1. rock-salt lead selenide, (001) face, 9.2-Å-thick slab: HSE06@PBE ionization energy 4.65 eV
2. zinc metastannate [C2/m], (001) face, 15.1-Å-thick slab: DFT (PBE) ionization energy 7.53 eV
3. InGaSSe [R3m], isolated sheet, 1-layer: HSE06@PBE (remark: doubtful) ionization energy 6.87 eV
4. In₅P₂AsSb₂ [R3m], (11-20) face, 4.4-Å-thick slab: r2SCAN meta-GGA ionization energy 5.30 eV
5. w-BN [P63mc], (10-10) surface, 13.2 Å film: DFT (PBE) ionization energy 6.44 eV
6. lithium iodide, film with its surfaces parallel to the (110) planes, ~10 Å thick: r2SCAN+D3(BJ) ionization energy 5.93 eV
7. Y₂GeI₂ [R-3m], isolated sheet, 3L: DFT-LDA ionization energy 4.72 eV
8. Sn2SSe, sheet: DFT (PBEsol) (remark: doubtful) ionization energy 4.41 eV
9. WSeTe [R3m], isolated sheet, 1-layer: PBE0@PBE (remark: doubtful) ionization energy 5.85 eV
10. Mg2AsI [R3m], (11-20) surface, 8.8 Å film: DFT (PBE) ionization energy 5.08 eV
11. cubic gallium phosphide, (110) face, 5.8-Å-thick slab: PBE0@PBE ionization energy 6.19 eV; vs experimental value: ionisation energy = 6.01 eV ((110) face)
12. w-aluminum nitride, (11-20) face, 9.4-Å-thick slab: DFT (PBEsol) ionization energy 5.90 eV; vs experimental value: AlN (P63mc): ionisation energy = 9.5 eV (air-exposed epitaxial film, unchanged after sputter and anneal, synchrotron ARUPS)
13. LaB6 [Pm-3m], (111) surface, 4.8 Å film: r2SCAN+rVV10 ionization energy 4.16 eV
14. WSSe [P-3m1], sheet, 1 layer: optB88-vdW (remark: doubtful) ionization energy 6.01 eV
15. rock-salt silver chloride [Fm-3m], (001) face, 11.1-Å-thick slab: DFT-LDA ionization energy 5.82 eV; vs experimental value: AgCl (Fm-3m): ionisation energy = 6 eV (photoemission threshold)
16. Al₈Te₂Se₃S₃ [Cm], isolated sheet, 1-layer: DFT-LDA (remark: doubtful) ionization energy 5.46 eV